First-principles data

According to vdW-DF-cx, intermetallic Ru2Pt (space group P-3m1) has a density of states N(E) averaged over approximately EF ± 0.2 eV of 1.059 states/eV per atom and a Fermi velocity averaged over the Fermi surface of 5.118 10⁵ m/s.
At the DFT (PBE) level, NbHfSe2Te2 (space group P2/m) shows a density of states N(E) averaged over approximately EF ± 0.2 eV of 0.568 states/eV per atom.
According to MS2, Fe2AlB2 MAB phase has a density of states N(E) averaged over approximately EF ± 0.2 eV of 0.199 states/eV per atom, a near-EF spin polarization of 26.15 % and a largest atomic spin magnetic moment of 1.473 Bohr magnetons. In experiments on Fe2AlB2 (Cmmm), the ordered moment is 1.4 μB (orthorhombic AlFe2B2 type, for Fe, neutron powder diffraction).
At the DFT-LDA level, BaSr4 (space group R-3m) shows a density of states N(E) averaged over approximately EF ± 0.2 eV of 1.390 states/eV per atom.
At the DFT (r2SCAN) level, Ru4Pt (space group P-3m1) (-1% biaxial strain in the (0001) plane) shows a density of states N(E) averaged over approximately EF ± 0.2 eV of 0.884 states/eV per atom, a strain energy of 5.495 meV/atom and an average in-plane stress (tensile positive) of -6.488 GPa.
At the DFT (PBE) level, a sheet of HfTiSe2Te2 (-2% biaxial strain in its plane) shows a density of states N(E) averaged over approximately EF ± 0.2 eV of 0.349 states/eV per atom, a strain energy of 6.613 meV/atom and an average in-plane stress (tensile positive) of -1.333 N/m.
At the DFT (PBE) level, La2MnAlO6 (space group P4/mmm) (at 12 GPa) (remark: doubtful: the average over energy may be far from the value at the Fermi level itself, and can even change the other way) shows a density of states N(E) averaged over approximately EF ± 0.2 eV of 0.209 states/eV per atom and a near-EF spin polarization of -47.50 %.
At the r²SCAN+rVV10 level, RuSi2 (space group Fm-3m) (on the lattice of CoSi2) shows a density of states N(E) averaged over approximately EF ± 0.2 eV of 0.541 states/eV per atom and a Fermi velocity averaged over the Fermi surface of 7.074 10⁵ m/s.
According to DFT (r2SCAN), a nanosheet of NbSSe (+0.75% uniaxial strain in its plane, at right angles to a shortest lattice vector) has a density of states N(E) averaged over approximately EF ± 0.2 eV of 0.927 states/eV per atom, a strain energy of 0.552 meV/atom and an in-plane uniaxial stress (+ tensile, − compressive) of 0.657 N/m.
At the DFT (PBE) level, Ti (space group Im-3m) shows a density of states N(E) averaged over approximately EF ± 0.2 eV of 2.317 states/eV per atom and a Fermi velocity averaged over the Fermi surface of 2.932 10⁵ m/s.
According to r²SCAN+rVV10, the chromium titanium zirconium nitride CrTi3ZrN5 (space group I4mm) (-2.4% biaxial strain in the (001) plane) has a density of states N(E) averaged over approximately EF ± 0.2 eV of 0.333 states/eV per atom, a near-EF spin polarization of -11.05 % and a largest atomic spin magnetic moment of 2.147 Bohr magnetons.
At the DFT (PBE) level, the hafnium vanadium oxide HfVO4 (space group Cmmm) (-1.5% uniaxial strain along [001]) shows a density of states N(E) averaged over approximately EF ± 0.2 eV of 0.568 states/eV per atom, a near-EF spin polarization of 100 %, a largest atomic spin magnetic moment of 1.030 Bohr magnetons, a strain energy of 2.586 meV/atom and a σ (uniaxial, tension positive) of -4.332 GPa.
At the DFT (PBEsol) level, intermetallic CoPd3 (space group P63/mmc) (on the lattice of CoNi3) shows a density of states N(E) averaged over approximately EF ± 0.2 eV of 1.101 states/eV per atom, a near-EF spin polarization of -47.66 % and a largest atomic spin magnetic moment of 1.712 Bohr magnetons. As measured, unstrained CoPd3 (phase not stated) has an ordered moment of 2 μB (for Co, neutron diffraction).
According to DFT (PBE), AuCuSnBi (space group P3m1) has a density of states N(E) averaged over approximately EF ± 0.2 eV of 0.448 states/eV per atom.
According to AM05, the hafnium tantalum niobium carbide HfTa2Nb2C5 (space group R3m) has a density of states N(E) averaged over approximately EF ± 0.2 eV of 0.287 states/eV per atom.
According to DFT (PBE), the nickel oxide NiO (space group Fm-3m) (at 10 GPa) (remark: doubtful) has a density of states N(E) averaged over approximately EF ± 0.2 eV of 0.908 states/eV per atom and a Fermi velocity averaged over the Fermi surface of 4.206 10⁵ m/s.
At the DFT (r2SCAN) level, Cu (space group Cmcm) shows a density of states N(E) averaged over approximately EF ± 0.2 eV of 0.262 states/eV per atom, a Fermi velocity averaged over the Fermi surface of 10.60 10⁵ m/s and a ΔE relative to P63/mmc of 148.1 meV/atom.
According to SCAN, InBP2 (space group R3m) (remark: doubtful) has a density of states N(E) averaged over approximately EF ± 0.2 eV of 0.032 states/eV per atom.
At the r²SCAN+rVV10 level, TaNbN2 (space group P-6m2) shows a density of states N(E) averaged over approximately EF ± 0.2 eV of 0.499 states/eV per atom.
At the PBE+SOC level, RuWCN (space group P-6m2) (at 12 GPa) shows a density of states N(E) averaged over approximately EF ± 0.2 eV of 0.640 states/eV per atom.
At the WC level, Li2CrSe2 (space group P-4m2) shows a density of states N(E) averaged over approximately EF ± 0.2 eV of 0.411 states/eV per atom, a near-EF spin polarization of 100 % and a largest atomic spin magnetic moment of 3.364 Bohr magnetons.
According to DFT (PBE), ordered Hf0.5Zr0.5N (space group P4/nmm) has a density of states N(E) averaged over approximately EF ± 0.2 eV of 0.311 states/eV per atom.
At the DFT-LDA level, PtNiAl3 (space group P3m1) shows a density of states N(E) averaged over approximately EF ± 0.2 eV of 0.211 states/eV per atom.
According to LDA (VWN)+SOC, intermetallic RhPtCuAl (space group F-43m) (at 6 GPa) has a density of states N(E) averaged over approximately EF ± 0.2 eV of 0.672 states/eV per atom and a Fermi velocity averaged over the Fermi surface of 3.794 10⁵ m/s.
According to PW91, CaF2-type CoSi2 (+2.4% biaxial strain in the (001) plane) has a density of states N(E) averaged over approximately EF ± 0.2 eV of 0.362 states/eV per atom, a Fermi velocity averaged over the Fermi surface of 7.083 10⁵ m/s and a strain energy of 8.491 meV/atom.
According to DFT (PBEsol), the hafnium titanium vanadium nitride HfTi2V2N5 (space group R-3m) (+1.6% uniaxial strain along [0001], other dimensions held) has a density of states N(E) averaged over approximately EF ± 0.2 eV of 0.504 states/eV per atom, a strain energy of 3.511 meV/atom and a σ (uniaxial, tension positive) of 7.715 GPa.
According to DFT (PBEsol), the cesium gallium rhenium oxide CsGaRe2O6 (space group P4/mmm) (+3.38% shear strain between [100] and [001]) has a density of states N(E) averaged over approximately EF ± 0.2 eV of 0.568 states/eV per atom, a strain energy of 2.528 meV/atom and a shearing stress of 1.808 GPa.
According to DFT (PBE), the chromium silicide CrSi2 (space group Fm-3m) has a density of states N(E) averaged over approximately EF ± 0.2 eV of 0.668 states/eV per atom, a Fermi velocity averaged over the Fermi surface of 4.787 10⁵ m/s, a near-EF spin polarization of -7.03 %, a largest atomic spin magnetic moment of 2.442 Bohr magnetons and a ΔE relative to P6422 of 533.1 meV/atom.
At the DFT (PBEsol) level, hexagonal CrTe (-1% biaxial strain in the (0001) plane) (remark: not the ground state) shows a density of states N(E) averaged over approximately EF ± 0.2 eV of 1.193 states/eV per atom, a Fermi velocity averaged over the Fermi surface of 3.010 10⁵ m/s and a largest atomic spin magnetic moment of 3.619 Bohr magnetons. Experimentally, unstrained CrTe (NiAs type, P63/mmc) has an ordered moment of 2.45 μB (for Cr).
At the DFT (PBEsol) level, HgBa2MnO4 (space group P4/mmm) shows a density of states N(E) averaged over approximately EF ± 0.2 eV of 0.195 states/eV per atom, a near-EF spin polarization of 71.68 % and a largest atomic spin magnetic moment of 2.587 Bohr magnetons.
According to DFT (PBE), the rubidium scandium iron nitride RbScFeN2 (space group P-4m2) (remark: not the ground state) has a density of states N(E) averaged over approximately EF ± 0.2 eV of 0.421 states/eV per atom, a near-EF spin polarization of -49.46 % and a largest atomic spin magnetic moment of 2.153 Bohr magnetons.
According to DFT (PBE), Ni3Sn3Sb (space group Cm) (+1.5% biaxial strain in the (100) plane, other dimensions held) has a density of states N(E) averaged over approximately EF ± 0.2 eV of 0.483 states/eV per atom, a strain energy of 5.511 meV/atom and an average in-plane stress (tensile positive) of 3.138 GPa.